Experiment gives CdIn2Te4 (I-4) a volume of 34.10 Å³/atom (diffraction). When tetragonal cadmium indium telluride (P-42m) is calculated with r²SCAN+rVV10, the average volume per atom is 35.3 Å3/atom. When a neutral Se-site vacancy (VSe) in tetragonal SrLi2SiSe4 (I-42m) (Se-rich) is calculated with r²SCAN, the E_form is 2.99 eV. We ran r²SCAN on orthorhombic PdNiY3 (Pnnm) (remark: the magnetic order is undecided) and found that its total magnetic moment per atom is 0.06 μB per atom. We ran HSE06 without dispersion (on r²SCAN+rVV10's structures) on trigonal Sc9K2Te10 (P-3m1) (scheme: MBD-FI, parts: layers) and found that its exfoliation energy (HSE06, no vdW correction) is 30.4 meV/Å². We ran HSE06 on tetragonal Rh2ScYTe2 (I-42d) and found that its calculated direct gap Eg^dir is 1.02 eV and its calculated band gap including spin-orbit coupling is 0.93 eV. We ran r²SCAN on tetragonal Be2Pt3Ni (P4/mmm) and found that its bulk modulus B is 230 GPa. We ran r²SCAN on orthorhombic CuNi5Nb2 (Pmm2) and found that its average volume per atom is 12.2 Å3/atom. When cubic MoW2Sc (F-43m) is calculated with r²SCAN, the enthalpy of formation is 0.21 eV/atom. We ran r²SCAN+rVV10 on the (1 0 0) facet of monoclinic Ti3In2O7 (P2_1/m) and found that its surface energy per unit area is 0.25 J/m². When monoclinic Tl2SiO5 (C2/c) is calculated with r²SCAN, the enthalpy of formation is -1.60 eV/atom. When orthorhombic ScRbF4 (Cmcm) is calculated with r²SCAN, the enthalpy of formation is -3.88 eV/atom. When pyrochlore thulium pyrogermanate is calculated with r²SCAN (remark: 4f moments left out), the total magnetic moment per atom is 0.00 μB per atom. When Ti3W(PO4)6 (R3) is calculated with r²SCAN+U+rVV10, the shear modulus μ is 40 GPa and the modulus of elasticity in tension is 95 GPa. When monoclinic Sc3CO2 (C2/m) is calculated with r²SCAN, the E_surf for the lowest-energy termination of the most easily formed face is 1.35 J/m². When triclinic Ti8Hf3GdO23Cl (P1) is calculated with r²SCAN, the enthalpy of formation is -3.40 eV/atom. When the (101) surface of NaCuSnTeSe (Pnma) is calculated with r²SCAN, the ionization potential is 3.59 eV. When MoRe2As7 (I4/mmm) is calculated with r²SCAN+rVV10, the total magnetic moment per atom is 0.00 μB per atom. We ran r²SCAN on tetragonal MgSnO4H2 (P4_2/m) and found that its total magnetic moment per atom is 0.00 μB per atom. We ran r²SCAN on monoclinic SnInI4 (Pm) and found that its calculated direct gap Eg^dir is 2.00 eV. We ran r²SCAN+rVV10 on orthorhombic Rh3BiTe2 (Cmcm) and found that its total magnetic moment per atom is 0.00 μB per atom. When orthorhombic Sn2PtCa (Immm) is calculated with r²SCAN, the total magnetic moment per atom is 0.00 μB per atom. We ran r²SCAN+rVV10 on monoclinic InSbS4 (P2/m) and found that its average volume per atom is 23.0 Å3/atom. We ran r²SCAN+U+rVV10 on triclinic Ti16GdGe15O48 (P1) (remark: the magnetic order is undecided) and found that its total magnetic moment per atom is 0.07 μB per atom. In experiments on PdO2 (rutile, P42/mnm), the density is 7.44 g/cm³ (powder, pycnometric). We ran r²SCAN+rVV10 on monoclinic palladium dioxide (C2/m) and found that its crystallographic density Dx is 6.94 g/cm³, its signed distance to the hull of all other phases (positive above) is 27 meV per atom and its cohesion energy is 3.86 eV/atom.